Simulation summary

| Compound | Space group | Case | Functional | Remark | Result | observed |
|---|---|---|---|---|---|---|
| SC16 GaAs | - | - | PET-OMAD-S (machine-learned potential) | - | Vickers hardness predicted by an empirical model 5.737 GPa; polycrystalline longitudinal sound velocity 4.388 km s⁻¹; isotropic aggregate V_S 2.571 km s⁻¹; Θ_D (elastic) 308.1 K | GaAs (F-43m): microindentation hardness = 7.5 GPa, longitudinal speed of sound = 5.15 km/s (acoustic velocity for backward Brillouin scattering), transverse speed of sound = 3.35 km/s (single crystal, 300 K, piezoelectrically active shear mode); GaAs (zincblende, F-43m): Debye temperature = 344 K (300 K) |
| trigonal Zn2SeS | P3m1, #156 | +2% uniaxial strain along [11-20] | PBEsol | - | E_strain 2.124 meV per atom; applied uniaxial stress (σ > 0 for tension) 1.629 GPa | - |
| tetragonal potassium lanthanum hafnium oxide KLaHf2O6 | P4/mmm, #123 | - | PBEsol+D3(BJ)-ATM | without LO-TO splitting | highest optical phonon frequency at Γ 792 cm^-1 | - |
| rhombohedral titanium chromium carbide TiCrC2 | R-3m, #166 | -1.5% biaxial strain in the (11-20) plane | PBEsol | - | cell volume per atom 9 A^3/atom | - |
| trigonal mercury zinc selenide HgZnSe2 | P3m1, #156 | -0.8% biaxial strain in the (0001) plane | r²SCAN | - | E_strain 0.943 meV per atom; average in-plane normal stress (+ tensile, − compressive) -0.717 GPa | - |
| ZnSiN2 | R3m | - | PBE+D3(BJ) | - | reciprocal of the direction-averaged inverse hole effective mass 0.576 m_0 | - |
| cubic palladium selenide PdSe2 | Pa-3, #205 | - | SCAN | - | density of states within about 0.4 eV of the Fermi energy 0.533 states/eV per atom | - |
| rhombohedral Ga3Al2NAs4 | R3m, #160 | - | LDA | doubtful: it includes the strain energy of another functional's geometry | formation energy -0.3 eV atom⁻¹ | - |
| antipolar orthorhombic HfO2 | - | - | PBEsol | - | a-axis length 5.135 Å; b-axis lattice constant 5.248 Å; c-axis lattice parameter 10.07 Å; ρ_calc 10.31 g/cc; mean nearest-neighbor separation 2.082 Å; shortest Hf nearest-neighbor distance 2.041 Å | a = 5.06, b = 10.017, c = 5.228 Å (diffraction, on the paper's own axes); HfO2 (phase not stated): density = 10.2 g/cm³ |
| ZnTe | F-43m | +0.8% uniaxial strain along [001] | bond-order (force field) | - | E_strain 0.227 meV per atom; applied uniaxial stress (σ > 0 for tension) 0.335 GPa | - |
| hexagonal niobium iron germanide NbFe6Ge6 | P6/mmm, #191 | - | PBEsol | - | a-axis length 4.918 Å; c-axis lattice parameter 7.934 Å; ρ_calc 8.631 g/cc; mean nearest-neighbor separation 2.474 Å | a = 5.013, c = 8.019 Å (300 K, powder neutron diffraction) |
| cubic indium sulfide InS | F-43m, #216 | - | PBEsol | doubtful: it includes the strain energy of another functional's geometry | total energy with respect to the P63/mmc structure 290.2 meV per atom | - |
| orthorhombic Sn3GeO8 | Pmm2, #25 | - | SevenNet-0 (machine-learned potential) | - | formation energy -1.6 eV atom⁻¹ | - |
| hexagonal barium aluminum silicide BaAlSi | P-6m2, #187 | - | vdW-DF2 | without LO-TO splitting | highest optical phonon frequency at Γ 382 cm^-1 | - |
| trigonal tungsten molybdenum sulfide WMoS4 | P-3m1, #164 | - | GFN1-xTB (tight binding) | doubtful: it relaxed to a cell whose proportions differ from the given one's by over 8% | calculated smallest valence-to-conduction band gap at the same k-point 0.989 eV | WMoS4 (alloy, P63/mmc): smallest direct gap = 1.92 eV (80 K, reflectance) |
| tetragonal barium lead hafnium oxide BaPbHf2O6 | P4/mmm, #123 | - | rev-vdW-DF2 | - | average electron effective mass 0.67 m_0 | - |
| trigonal Mo2SeTe3 | P3m1, #156 | at 2 GPa | PBE0@PBE | - | calculated E_gap 1.5 eV | - |
| Mg3HgO4 | Cmmm | -0.75% biaxial strain in the (100) plane | SCAN | - | E_strain 1.246 meV per atom; average in-plane normal stress (+ tensile, − compressive) -2.138 GPa | - |
| SnSi3 | P3m1 | +1.2% uniaxial strain along [1-100] | PET-MAD-S 1.6 (machine-learned potential) | without LO-TO splitting | highest optical phonon frequency at Γ 467 cm^-1 | - |
| rhombohedral chromium iron iridium germanide CrFeIr4Ge2 | R-3m, #166 | - | PBEsol | - | cell volume per atom 14 A^3/atom | - |
| rhombohedral lead cadmium sulfide PbCdS2 | R3m, #160 | - | revPBE | - | formation energy -0.5 eV atom⁻¹ | - |
| orthorhombic barium strontium nickel oxide BaSrNiO3 | Imm2, #44 | - | CHGNet 0.3.0 (machine-learned potential) | - | cell volume per atom 16 A^3/atom | - |
| orthorhombic niobium vanadium tin germanide Nb3V3SnGe | Pmm2, #25 | -2.4% uniaxial strain along [010] | PW91 | - | density of states within about 0.2 eV of the Fermi energy 1.331 states/eV per atom | - |
| MgNiS2 | Fd-3m | - | LDA | - | cell volume per atom 15 A^3/atom | - |